First-principles data

compound; space group; case; method; remark; result; observed
trigonal antimony triiodide; -; -; PET-OMAD-S+D3(BJ) (machine-learned potential); -; volume 36.2 A^3/atom; volume = 42.20 Å³/atom (diffraction)
Ga2AlPAs2; P3m1; +1.5% biaxial strain in the (11-20) plane, other dimensions held; MACE-MPA-0 (machine-learned potential); -; "elastic strain energy 5.528 meV atom⁻¹; half-trace of the in-plane stress tensor (compression negative) 2.521 GPa"; -
HgZnS2; P63mc; +0.8% uniaxial strain along [11-20]; r²SCAN; -; ⟨ε⊥⟩ -0.261 %; -
tetragonal Sc₂RuAlO₆; I4/m; -; MACE-MPA-0 (machine-learned potential); -; lowest Γ-point phonon frequency excluding acoustic modes (imaginary reported as negative) -318.8 cm⁻¹; -
orthorhombic hafnium monosilicide; Cmmm; -; GGA-PBEsol; -; "theoretical density 10.04 g/cm3; average nearest-neighbor distance 2.719 Å; cell parameter a 3.864 Å; b-axis length 4.621 Å; c-axis lattice parameter 3.827 Å; mean bond length between the Hf site and its 12 nearest neighbours 2.910 Å"; HfSi (FeB type, Pnma): density = 10.27 g/cm³
rhombohedral ordered In₀.₅Ga₀.₅AlO₃; R3; at 5 gigapascals; WC; -; theoretical lowest direct band-gap energy E_dir 3.332 eV; -
ScInAl2O6; P-3m1; at 9 GPa; GW (G0W0 from PBE); -; theoretical energy band gap 5.09 eV; -
orthorhombic Au₂Pd₂SnSb; Pmm2; -; MACE-MPA-0 (machine-learned potential); "doubtful: it relaxed to a cell whose proportions differ from the given one's by over 8%; without LO-TO splitting"; highest phonon wavenumber at q = 0 (without LO–TO splitting) 180 cm⁻¹; -
beta-silver bismuth selenide; -; -; DFT-LDA; doubtful: the gap is so narrow that the bands may be crossed or inverted; theoretical lowest direct band-gap energy E_dir 0.745 eV; -
Ga6P5As; P3m1; -; GGA-PBEsol; -; theoretical energy band gap 0.97 eV; -
hexagonal Ca₃S₂Se; P6̄m2; -; DFT-LDA; -; theoretical lowest direct band-gap energy E_dir 2.390 eV; -
trigonal ordered HfGe₀.₅Sn₀.₅; P3m1; -; DFT-LDA; -; density of states N(E) averaged over approximately EF ± 0.2 eV 1.093 states/eV per atom; -
ScTiSO6; P312; -; GGA-PBE; -; "theoretical density 3.884 g/cm3; average nearest-neighbor distance 1.835 Å; cell parameter a 4.910 Å; c-axis lattice parameter 4.524 Å; mean bond length between the Sc site and its 6 nearest neighbours 2.171 Å"; -
rhombohedral ordered AlAs₀.₅Sb₀.₅; R3m; biaxial ε∥ = +1%, (112̄0) plane; GGA-PBE; -; volume 27.2 A^3/atom; -
tetragonal Sr₂TiNbO₆; P4/mmm; biaxial ε∥ = +2.4%, (110) plane; GGA-PBEsol; -; "cell parameter a 5.628 Å; c-axis lattice parameter 4.066 Å; theoretical density 5.316 g/cm3; average nearest-neighbor distance 2.153 Å; minimum first-shell coordination distance d_min of Ti 1.942 Å; longest center-to-vertex distance in the Ti coordination polyhedron 2.033 Å"; -
zinc-blende MnN; F-43m; -2% biaxial strain in the (110) plane; GGA-PBEsol; -; "theoretical density 6.223 g/cm3; average nearest-neighbor distance 1.813 Å; minimum first-shell coordination distance d_min of N 1.813 Å; longest center-to-vertex distance in the N coordination polyhedron 1.820 Å; strain component in the direction normal to (110) 2.964 %"; -
AlOI; Pmmn; -; PBE+D3(BJ); -; bulk elastic modulus 48 GPa; -
orthorhombic PtIrGe₂; Pmc2₁; +1.6% (001) biaxial strain, out-of-plane dimension fixed; GGA-PBEsol; -; "density of states N(E) averaged over approximately EF ± 0.2 eV 0.166 states/eV per atom; elastic strain energy 8.968 meV atom⁻¹; half-trace of the in-plane stress tensor (compression negative) 5.651 GPa"; -
SiWO5; I4mm; at 3 GPa; GGA-PBE; -; relative volume change -1.912 %; -
hexagonal gallium(III) arsenide; P6₃/mmc; -; GFN1-xTB (tight binding); -; "shear modulus (VRH average) 17.49 GPa; E_VRH 48.18 GPa; total energy per atom referenced to the wurtzite (B4) structure 250.3 meV atom⁻¹"; GaAs (F-43m): shear modulus = 48.7 GPa, Young's modulus = 117 GPa
trigonal ordered ZrS₀.₅SeTe₀.₅; P3m1; -; rVV10; -; formation energy from the elements -1.15 eV per atom; -
tetragonal TiRuIrAl; P4mm; under uniaxial strain of +2% in the [110] direction; PET-OMat-S (machine-learned potential); -; lowest Γ-point phonon frequency excluding acoustic modes (imaginary reported as negative) 130.2 cm⁻¹; -
cubic La₂TiNiO₆; Fm3̄m; -; MACE-MPA-0 (machine-learned potential); -; volume 12.2 A^3/atom; -
cubic CrFeCoSi; F4̄3m; at 20 gigapascals; GGA-PBE; -; volume 10.4 A^3/atom; -
tetragonal aluminium vanadate; I4̄m2; biaxial ε∥ = +0.5%, (100) plane; PW91; -; volume 10.5 A^3/atom; -
wurtzite mercuric telluride; -; biaxial ε∥ = +1.5%, (112̄0) plane; GGA-PBEsol; -; volume 36.2 A^3/atom; unstrained HgTe (F-43m): volume = 34.01 Å³/atom (diffraction)
orthorhombic Ba₃ZrTi₂O₉; Cmm2; at 10 gigapascals; PW91; -; volume 13.1 A^3/atom; -
alpha-lithium gallium oxide; R3̄m; -; DFT-LDA; -; volume 8.5 A^3/atom; LiGaO2 (Pna21): volume = 10.75 Å³/atom (diffraction)
trigonal ordered HfSe₀.₅Te₁.₅; P3m1; -; PBE+D3(BJ); -; density of states N(E) averaged over approximately EF ± 0.2 eV 0.290 states/eV per atom; -
zincblende magnesium selenide; -; -; HSE06+D3(BJ); -; theoretical energy band gap 3.65 eV; band gap = 4.05 eV (zinc blende, 300 K)
hexagonal ThRh₂; P6₃/mmc; at 4.5 gigapascals; r²SCAN; -; density of states N(E) averaged over approximately EF ± 0.2 eV 0.243 states/eV per atom; -
Sn3SSe5; P3m1; -; SevenNet-0+D3(BJ) (machine-learned potential); -; lowest Γ-point phonon frequency excluding acoustic modes (imaginary reported as negative) 17.38 cm⁻¹; -